[DFT-r2SCAN] AlGa₄InSb₆ [P3m1, #156]: cell volume per atom = 30.0 A^3/atom
[B3LYP] gamma-tungsten trioxide: cell volume per atom = 14.2 A^3/atom [expt.: volume = 13.24 Å³/atom (diffraction)]
[Hartree-Fock] ZnHgMgSe₃ [P3m1, #156]: cell volume per atom = 28.0 A^3/atom
[DFT-PBEsol] RbTe [Pbam, #55]: cell volume per atom = 37.9 A^3/atom